Simulation summary

When ZrNiSn [F-43m] (on the lattice of ZrPtSn) is calculated with WC, the net magnetization is 0.0 Bohr magnetons per atom. We ran LDA on Cu3Au-type Ni3Mn and found that its net magnetization is 1.2 Bohr magnetons per atom. When it is measured, the saturation moment per atom is 1.1 μB (Cu3Au type, 0 K, ordered). We ran TPSS on Pd5NiGe3 [Amm2] (-1.6% biaxial strain in the (001) plane) and found that its V/N is 14 Å^3/atom. We ran PBE0@PBE on trigonal Ga2AlSb3 [P3m1, trigonal] and found that its computed smallest direct gap is 1.482 eV. We ran PBE on orthorhombic HfTi2Ni3Sn3 [Imm2, orthorhombic] (uniaxial [001] strain of +1.6%) and found that its unit cell dimension a is 4.232 Å, its lattice parameter b is 12.69 Å, its c is 6.110 Å, its crystal density is 8.163 g/cc, its mean nearest-neighbour distance is 2.577 Å and its shortest Ni nearest-neighbour distance is 2.559 Å. When zinc orthosilicate-II is calculated with HSE06@PBE, the computed smallest direct gap is 4.523 eV. Measurements on Zn2SiO4 (willemite, R-3) find a band gap of 5.4 eV. When orthorhombic Mn2Os2O9 [Fdd2, orthorhombic] is calculated with PBE+U, the unit cell dimension a is 6.982 Å, the lattice parameter b is 28.65 Å and the c is 6.793 Å. When Li2PbMgP2O8 [P-3] is calculated with PBE, the enthalpy of formation is -2.3 eV per atom. When trigonal Ga3AlN3P [P3m1, trigonal] is calculated with PBE+D3, the mean density of states in a window of roughly ±0.4 eV centred on E_F is 0.059 states/eV per atom. We ran rigid-ion Morse (force field) on orthorhombic ordered Sn0.5Si0.5O2 [Pmmm, orthorhombic] and found that its V/N is 10 Å^3/atom. When trigonal SiSSe [P3m1, trigonal] is calculated with PBE+D3(BJ), the V/N is 19 Å^3/atom. When B20 AlPt [P213] is calculated with r2SCAN, the crystal density is 12.71 g/cc, the mean nearest-neighbour distance is 2.604 Å, the unit cell dimension a is 4.877 Å and the mean distance between the aluminum site and the 7 closest atoms is 2.610 Å. Experimentally, AlPt (P213) has a density of 12.8 g/cm³ (X-ray) and a = 4.863 Å (FeSi type, powder XRD with LaB6 standard). When trigonal ordered Hg0.5Cd0.5S0.75Se0.25 [P3m1, trigonal] is calculated with PBE+D3, the enthalpy of formation is -0.4 eV per atom. We ran PBEsol on rhombohedral ordered Al0.5InGa0.5O3 [R3, rhombohedral] (remark: doubtful: it includes the strain energy of another functional's geometry) and found that its enthalpy of formation is -2.1 eV per atom. When TiMn2B6 [R-3m] is calculated with r2SCAN, the net magnetization is 0.6 Bohr magnetons per atom. When alpha-Zr [P63/mmc] (+3% biaxial strain in the (10-10) plane, other dimensions held) is calculated with PBE (remark: without LO-TO splitting), the highest optical phonon frequency at Γ is 115 cm⁻¹. When rhombohedral ScGa2AlSe6 [R3, rhombohedral] is calculated with MACE-MPA-0 (machine-learned potential), the V/N is 23 Å^3/atom. When perovskite CrMn2SbO6 is calculated with PBE+U, the enthalpy of formation is -2.1 eV per atom. We ran PBEsol on rhombohedral ordered Mg0.25Zn0.75S [R3m, rhombohedral] and found that its V/N is 20 Å^3/atom. When triclinic ordered Mg0.25Cd0.25Zn0.5O [P1, triclinic] (ordered, space group P1, 47% unlike pairs) is calculated with SevenNet-l3i5 (machine-learned potential), the enthalpy of formation is -1.6 eV per atom. We ran HSE06 on Sr2HfPbO6 [P4/mmm] and found that its computed E_gap is 1.7 eV. We ran PW91 on trigonal ordered HgS0.5Te0.5 [P3m1, trigonal] (+2% strain along the [0001] axis, no transverse cell relaxation) and found that its strain energy is 2.604 meV atom⁻¹ and its tension-positive uniaxial stress is 1.395 GPa. We ran GFN1-xTB (tight binding) on wurtzite Si0.5Ge0.5 (2 GPa) and found that its V/N is 23 Å^3/atom. When trigonal AuAlTe2 [P-3m1, trigonal] is calculated with MACE-MPA-0 (machine-learned potential), the V/N is 25 Å^3/atom.